Calculated properties

According to GGA-PBEsol, BaAlZn2Ga2 (space group P-3m1) (remark: without LO-TO splitting) has a highest phonon wavenumber at q = 0 (without LO–TO splitting) of 191 cm^-1.
At the r²SCAN level, tetragonal N2 Sc1 Zr1 (space group P4/mmm) (uniaxial strain ∥ [110]: -1%) (remark: without LO-TO splitting) shows a highest phonon wavenumber at q = 0 (without LO–TO splitting) of 527 cm^-1.
According to r²SCAN, tetragonal cupric sulfate (space group I-4) (remark: doubtful: the cells may be in different spin or electronic states, so their differences needn't come from the stated change; without LO-TO splitting) has a highest phonon wavenumber at q = 0 (without LO–TO splitting) of 1063 cm^-1. In experiments on CuSO4 (Pnma), the highest zone-centre phonon is 1195 cm⁻¹ (powder, Raman).
According to PET-OMAD-S (machine-learned potential), cubic Au1 In1 Sn1 (space group F-43m) has a longitudinal sound velocity v_l (polycrystalline) of 2.782 km s⁻¹, a polycrystalline shear wave velocity of 0.850 km s⁻¹ and a Debye characteristic temperature from elastic data of 100.0 K.
According to HSE, Ta8Ge3C (space group P422) has a heat of formation of -0.3 eV atom⁻¹.
At the SevenNet-l3i5 (machine-learned potential) level, hexagonal C1 Si1 Sn2 (space group P-6m2) (remark: without LO-TO splitting) shows a highest phonon wavenumber at q = 0 (without LO–TO splitting) of 449 cm^-1.
According to r2SCAN+D3(BJ)-ATM, rhombohedral Lu2 O6 Ti1 Zn1 (space group R-3) (remark: without LO-TO splitting) has a highest phonon wavenumber at q = 0 (without LO–TO splitting) of 725 cm^-1.
At the HSE12s level, Zr2PdIrCu2In2 (space group P-4m2) shows a density of electronic states g(E) within roughly 0.2 eV on either side of the Fermi level of 0.412 states/eV per atom.
At the TASK level, cubic Ir1 Nb1 Pb1 (space group F-43m) shows a reciprocal of the direction-averaged inverse hole effective mass of 0.674 m₀.
According to HSE03, orthorhombic ordered Ga0.25In0.75N (space group Pmn21) has a theoretical minimum vertical band gap of 0.978 eV.
At the r2SCAN+D3(BJ)+SOC level, tetragonal Hf2 Pd1 Pt3 (space group P4mm) shows a density of electronic states g(E) within roughly 0.2 eV on either side of the Fermi level of 0.573 states/eV per atom.
At the PET-OMat-S (machine-learned potential) level, monoclinic C1 V1 Zr1 (space group P21/m) (remark: doubtful: the cell is unstable against strain in DFT) shows a shear modulus (VRH average) of 84.80 GPa, a polycrystalline Young's modulus (Hill) of 209.0 GPa, a Voigt-Reuss-Hill Poisson ratio ν_VRH of 0.232, a longitudinal sound velocity v_l (polycrystalline) of 6.411 km s⁻¹, a polycrystalline shear wave velocity of 3.787 km s⁻¹ and a Debye characteristic temperature from elastic data of 513.0 K.